Calculated properties

Compound  Symmetry  Case  Method  Remark  Result  observed
monoclinic Cu2ZnY2Se5  Cm  -  r²SCANh  doubtful: it relaxed to a cell whose proportions differ from the given one's by over 8%  cell volume per atom 26 Å3/atom  -
rhombohedral Pb3CdSe2Te2  R-3m  -  r²SCAN+rVV10  -  E_f -0.5 eV per atom  -
hexagonal Ru7Rh  P-6m2  -  GGA-PBEsol  -  room-temperature resistivity 8 μΩ-cm  -
monoclinic In3GaPSb3  Pm  -  SevenNet-l3i5 (machine-learned potential)  without LO-TO splitting  highest Γ-point phonon frequency 295 1/cm  -
monoclinic TaNbPt2Zn8  C2/m  -  SG4  -  E_f -0.1 eV per atom  -
tetragonal BaSrLi  I4mm  -  r²SCAN  -  room-temperature resistivity 45 μΩ-cm  -
trigonal Ga2AlN2As  P3m1  at a pressure of 6 GPa  PET-MAD-S 1.6 (machine-learned potential)  -  frequency of the lowest Γ-point optical mode (negative values denote imaginary frequencies) 44.29 1/cm  -
anticotunnite lithium oxide  -  under uniaxial strain of +0.5% in the [010] direction  r²SCAN+D4  -  strain energy per atom 0.097 meV/atom; uniaxial normal stress (compression negative) 0.821 GPa  -
tetragonal VMo3Cu4Al4  I4mm  -  GGA-PBEsol  -  longitudinal wave speed cL in a polycrystal 5.930 km/s; transverse sound velocity vt of the polycrystalline aggregate 2.976 km/s; ΘD (elastic) 415.3 K  -
MgBe2P2  P-3m1  -  LDA  -  cell volume per atom 14 Å3/atom  -
tetragonal MgCu2GeTe4  I-42m  -  MS2  doubtful  CBM effective mass 0.28 m_e  -
hexagonal TiCu2  P6/mmm  -  BEEF-vdW  -  frequency of the lowest Γ-point optical mode (negative values denote imaginary frequencies) 70.28 1/cm  -
Ba6Se3TeS2  C2/m  -2% biaxial strain in the (001) plane  B3LYP  -  calculated energy gap 3.0 eV  -
LiScRhSb  F-43m  -  r²SCAN  -  CBM effective mass 0.48 m_e  -
monoclinic LiNiO2 (lithium nickel oxide)  P21/c  -  PET-OMat-S (machine-learned potential)  -  cell volume per atom 9 Å3/atom  -
CS14  R-3m  at 3 GPa  HSE06+D3  -  lattice parameter along the a axis 10.26 Å; unit-cell parameter c 10.95 Å; crystal density 2.299 g/cm3; avg. NN distance rNN 1.931 Å; shortest S–neighbor distance in the first coordination shell 1.540 Å; maximum first-shell S–neighbour separation r_max 2.028 Å  CS14 (rhombohedral, R-3m) at ambient pressure: a = 10.668, c = 11.551 Å (single crystal, X-ray diffraction)
trigonal Li2BaCaAs2  P-3m1  -  LDA  -  cell volume per atom 22 Å3/atom  -
orthorhombic AgInC4P2N2  Cmm2  -  PET-OMAD-S (machine-learned potential)  -  shear modulus (VRH average) 1.37 GPa; Young's modulus (Voigt–Reuss–Hill average) 4.04 GPa; νH 0.474; longitudinal wave speed cL in a polycrystal 3.766 km/s; transverse sound velocity vt of the polycrystalline aggregate 0.829 km/s; ΘD (elastic) 90.75 K  -
tetragonal SrPbN2  I-42d  -  GLLB-SC  -  calculated Eg^dir 1.327 eV  -
hexagonal SrLiAs  P63/mmc  -  PET-OMat-S (machine-learned potential)  -  cell volume per atom 24 Å3/atom  SrLiAs (Pnma): volume = 23.13 Å³/atom (295 K, diffraction)
tetragonal InY2AlN4  I-4  -  GGA-PBEsol  -  elastic constant C33 146.4 GPa; elastic constant C44 70.44 GPa; νH 0.373; longitudinal wave speed cL in a polycrystal 6.028 km/s; transverse sound velocity vt of the polycrystalline aggregate 2.715 km/s; ΘD (elastic) 368.7 K  -
W2RuAl  Cmmm  -  r²SCAN  doubtful  average band velocity magnitude at EF 3.900 10⁵ m/s  -
orthorhombic PtTe5  Cmmm  at a pressure of 1.5 GPa  optPBE-vdW  -  frequency of the lowest Γ-point optical mode (negative values denote imaginary frequencies) 31.52 1/cm  -
Ag2Al2SSe3  C2  +1.2% uniaxial strain along [100]  LDA  -  calculated energy gap 1.2 eV  -
trigonal Sr3Se2Te  P-3m1  -  GGA-PBEsol  -  cell volume per atom 32 Å3/atom  -
tetragonal RhCo2Al3  P4/mmm  -  AM05  -  density of states N(E) averaged over approximately EF ± 0.4 eV 0.434 states/eV per atom; maximum site-projected spin moment 0.000 Bohr magnetons  -
rhombohedral Sc2C (discandium carbide)  R-3m  -  HSE06  -  cell volume per atom 18 Å3/atom  -
Au3GaSb2  I4/mmm  -  PET-OMat-S (machine-learned potential)  without LO-TO splitting  highest Γ-point phonon frequency 151 1/cm  -
K2NiF4-type dicalcium silicate  -  biaxially strained by +1% in the (100) plane  HSE06  -  calculated energy gap 6.1 eV  -
tetragonal Ta2PdRh3Al2  I4mm  -  PET-OMAD-S (machine-learned potential)  -  shear modulus (VRH average) 99.98 GPa; Young's modulus (Voigt–Reuss–Hill average) 258.4 GPa; highest phonon frequency at q = 0 for the cell used in the calculation 355.4 1/cm; ΔE_mix vs. P4/mmm TaRh2Al and P4/mmm TaPd2Al -4.689 meV/atom; νH 0.292; longitudinal wave speed cL in a polycrystal 5.330 km/s  -
rhombohedral MgZn4Se2Te3  R3m  under uniaxial strain of -2% in the [1-100] direction  r²SCAN  -  strain energy per atom 2.178 meV/atom; uniaxial normal stress (compression negative) -1.275 GPa  -
tetragonal YScSn  P4/nmm  -  LDA  -  calculated energy gap 0.0 eV  -